At the PBE level, a (11-20)-oriented surface of CuCo (space group P-6m2) (5.0 Å film) shows a work function Φ of 4.42 eV.
At the r2SCAN level, a neutral Cd vacancy (site 6 of 6) in Cd6Se5Te (space group P1) (24-atom cell) (remark: doubtful: the moment doesn't fit the electron count, so bands are partly filled on this k-mesh) shows a cell spin magnetic moment of 1.495 μB and a largest local spin magnetic moment μ_spin of 0.237 μB.
According to PBEsol, the (010) surface of MgZn3S3Se (space group Cm) (9.7 Å film) has a surface energy σ of 0.44 J m-2.
According to PBEsol, a (110)-oriented surface of Al2NiRh (space group P4/mmm) (6.2 Å film) has a mean nearest-neighbour distance of 2.475 Å, a separation of the film's two opposite outermost atomic planes of 4.288 Å and a shortest interatomic distance of 2.396 Å.
According to LDA, a two-dimensional (2D) nanosheet of ScGe2SbSe5 (space group P3m1) (1 layer) (remark: doubtful) has an E_vac − E_CBM of 5.67 eV.
At the PBE level, TaScGe4 (space group F222) shows a unit-cell parameter a of 5.180 Å, a cell length b of 8.841 Å, a cell length c of 9.029 Å, a calculated density of 8.295 g/cm^3, a mean nearest-neighbour distance of 2.698 Å and a shortest interatomic distance of 2.691 Å.
At the WC level, a neutral indium-site vacancy (VIn) (site 1 of 5) in GaIn5As5Sb (space group P3m1) (48-atom cell) (remark: doubtful: the moment doesn't fit the electron count, so bands are partly filled on this k-mesh) shows a cell spin magnetic moment of 0.727 μB and a largest local spin magnetic moment μ_spin of 0.088 μB.
At the LDA level, the (11-20) surface of NiAs-type CrTe (space group P63/mmc) (6.1 Å film) shows a magnetic moment of 1.70 Bohr magnetons per atom.
At the PBE level, indium at the germanium position (InGe) in ordered Ge1.5Si1.5N4 (space group P-6) (1 in 6) shows a unit-cell parameter a of 7.995 Å, a cell length c of 3.055 Å, a doped-site bond distance d_avg, averaged over the 4 nearest neighbours of 2.048 Å and a ΔV/V (per-atom volumes) of 3.322 %.
At the LDA level, a neutral carbon-on-nitrogen antisite (CN) in Nb3CN2 (space group R32) (24-atom cell) shows an average outward breathing displacement of the defect's nearest neighbours of -0.001 Å and a largest displacement of a host atom of 0.011 Å.
According to LDA, a two-dimensional (2D) nanosheet of ZnPbTe2 (space group P6_3mc) (2 layers) (remark: doubtful) has an ionisation energy of 5.04 eV.
At the LDA level, a (001)-oriented surface of Ni3Fe2 (space group Immm) (6.3 Å film) (remark: doubtful: it includes the strain energy of another functional's geometry) shows a surface energy σ of 3.26 J m-2.
According to PET-MAD-S 1.6 (machine-learned potential), a (100)-oriented surface of SnSi5 (space group I-4m2) (4.0 Å film, hydrogen-capped) has a surface energy γ relative to the bulk crystal and gas-phase H2 of 0.255 J m-2.
According to PBEsol, a (100)-oriented surface of Mo2TiHfSi4 (space group C2/m) (6.3 Å film) has a computed bandgap energy of 0.00 eV.
At the PBE level, Ti substituting for V in VO (space group I4/mmm) (1 in 16) shows a substitutional energy of -1.27 eV.
Measurements on SiO2 (P3221) find a volume of 12.62 Å³/atom (diffraction). At the vdW-DF level, alpha-quartz SiO2 (space group P3_221) shows a cell volume per atom of 12.6 Å3/atom.